Formula & Space group & System & measured & Functional & Remark & Result \\
\hline
KGdO$_{2}$ (11$\bar{2}$0) surface & R$\bar{3}$m & 3.5 Å thick & - & PBEsol & - & magnetic moment 1.75 μ_B/atom \\
monoclinic InSe & C2/m & sheet, 2 layers & - & PBE+D3(BJ) & - & mean nearest-neighbour (NN) spacing 2.684 Å; geometric thickness (center to center of the outermost atoms) 7.915 Å; average interlayer spacing 4.613 Å \\
TiMoCS & P$\bar{6}$m2 & - & - & PET-OMat-S (machine-learned potential) & - & K$_{0}$ 193 GPa \\
B1 SrO (001) surface & - & 15.6 Å thick & - & PBE & - & valence band maximum below the vacuum level 3.59 eV \\
ordered ZrGe$_{0.5}$Si$_{0.5}$O$_{4}$ & I$\bar{4}$ & - & - & PBE & - & heat of formation -2.77 eV/atom \\
CoPtAl2 & P21 & (001) surface, 9.4 Å film & - & PBEsol & - & magnetic moment 0.00 μ_B/atom \\
ordered Hf$_{0.25}$Zr$_{0.75}$N (100) surface & Imm2 & 7.9 Å thick & - & r2SCAN & - & specific surface energy 2.61 J m-2 \\
Na$_{2}$PtH$_{6}$ (110) surface & Fm$\bar{3}$m & 10.2 Å thick & - & LDA & - & calculated direct band gap 3.343 eV \\
VAlSb & P3$_{1}$12 & - & - & LDA & - & volume per atom 16.1 Å³ per atom \\
Pb6SiO8 & P63mc & neutral Cu interstitial, 30-atom cell & - & PBEsol & - & calculated maximum gap around the Fermi energy 0.911 eV; calculated E$_{LUMO}$ − E$_{HOMO}$ 0.000 eV \\
CoFe (010) surface & Cmmm & 8.0 Å thick & - & PBEsol & - & specific surface energy 2.65 J m-2 \\
Cs$_{4}$MnCoS$_{4}$ & I222 & - & - & PBE & - & highest spin magnetic moment among all atomic sites 4.070 Bohr magnetons; modulus of rigidity (Hill average) 8.55 GPa; isotropic Young's modulus in the Voigt–Reuss–Hill (VRH) scheme 22.86 GPa; largest normal-mode wavenumber at the simulation cell's Brillouin-zone center 302.1 cm^-1; Poisson's ratio from the Hill-averaged bulk and shear moduli 0.337; polycrystalline P-wave velocity 2.949 km/s \\
GeBi2Te4 & R3m & Sb substituting for Bi (site 2 of 2), 1 in 8 & - & rev-vdW-DF2 & - & lattice constant a 4.344 Å; c lattice constant 41.61 Å; avg. dopant–NN distance (6 neighbors) 3.113 Å; volumetric strain based on volume per atom -0.519 % \\
CsOs$_{2}$O$_{6}$ & I4$_{1}$/amd & neutral V$_\text{Cs}$, supercell size: 36 atoms & - & PBEsol & doubtful: the average over energy may be far from the value at the Fermi level itself, and can even change the other way & density of states within about 0.4 eV of the Fermi energy 0.621 states/eV per atom \\
Suzuki phase Na$_{6}$MnCl$_{8}$ & - & neutral V$_\text{Cl}$ (5-fold site), supercell size: 30 atoms & - & r2SCAN & - & cell spin magnetic moment 9 Bohr magnetons; highest spin magnetic moment among all atomic sites 4.441 Bohr magnetons \\
Mo$_{3}$SeS$_{2}$Te$_{3}$ & - & two-dimensional structure & - & PBEsol & doubtful & electron band mass 0.66 m_0 \\
MgScB4 & Immm & - & - & r2SCAN & - & heat of formation -0.54 eV/atom \\
Hg$_{3}$Zn$_{3}$Se$_{3}$Te$_{2}$S & P31m & - & - & LDA & doubtful: it includes the strain energy of another functional's geometry & mixing energy relative to HgZnSeTe and HgZnSeS in the P3m1 structure -7.805 meV atom⁻¹ \\
chalcopyrite CuInSe$_{2}$ (110) surface & I$\bar{4}$2d & 6.1 Å thick & CuInSe2 (I-42d): ionisation energy = 5.65 eV (single crystal, (011) face, photoelectron spectroscopy) & MS2 & - & valence band maximum below the vacuum level 5.20 eV \\
In4Se3S & - & sheet & - & r2SCAN & doubtful & valence band maximum below the vacuum level 6.27 eV \\
ordered Zr$_{0.5}$Ti$_{0.5}$Si$_{0.5}$Ge$_{0.5}$ (010) surface & P2$_{1}$/m & 5.6 Å thick & - & PBE & doubtful: it includes the strain energy of another functional's geometry & specific surface energy 1.57 J m-2 \\
Cu$_{2}$AlSn & P$\bar{6}$m2 & - & - & PBE & doubtful & density of states within about 0.4 eV of the Fermi energy 0.329 states/eV per atom \\
cubic Cs$_{2}$SnBr$_{6}$ (111) surface & - & 12.5 Å thick & - & HSE06@PBE & - & calculated direct band gap 2.635 eV \\
CdCl$_{2}$ & R$\bar{3}$m & - & formation enthalpy = -1.353 eV/atom (298 K) & PBEsol+D3(BJ) & - & heat of formation -1.18 eV/atom \\
beta-MoSi$_{2}$ & P6$_{2}$22 & - & MoSi2 (tetragonal, I4/mmm): formation enthalpy = -131.9 kJ/mol & PBE & - & heat of formation -0.46 eV/atom \\
AgCuIn$_{4}$ & I422 & neutral Cu$_\text{In}$, supercell size: 24 atoms & - & r2SCAN & - & avg. 1NN radial relaxation around the defect (+ outward, − inward) -0.037 Å; max. displacement of host atoms 0.115 Å \\
AlGaO3 & R3c & (11-20) surface, 4.9 Å film & - & PBEsol & - & valence band maximum below the vacuum level 6.85 eV \\
orthorhombic NaH$_{2}$N & - & neutral N$_\text{i}$, supercell size: 32 atoms & - & HSE06@PBE & - & calculated maximum gap around the Fermi energy 2.723 eV; calculated E$_{LUMO}$ − E$_{HOMO}$ 2.723 eV; cell spin magnetic moment 1 Bohr magnetons; highest spin magnetic moment among all atomic sites 0.181 Bohr magnetons \\
ordered In$_{0.8}$Al$_{0.2}$As & Cm & neutral V$_\text{As}$ (site 1 of 5), supercell size: 30 atoms & - & PBE & - & avg. 1NN radial relaxation around the defect (+ outward, − inward) -0.316 Å; max. displacement of host atoms 0.446 Å \\
VW$_{2}$Si$_{6}$ (001) surface & Immm & 19.0 Å thick & - & PBE & - & density of states within about 0.2 eV of the Fermi energy 0.435 states/eV per atom \\
wurtzite AlAs (11$\bar{2}$0) surface & P6$_{3}$mc & 12.0 Å thick & - & MACE-MPA-0+D3(BJ) (machine-learned potential) & - & specific surface energy 0.83 J m-2 \\
Sn$_{2}$GeC$_{3}$N$_{8}$ & Pm & - & - & LDA & - & heat of formation 0.38 eV/atom \\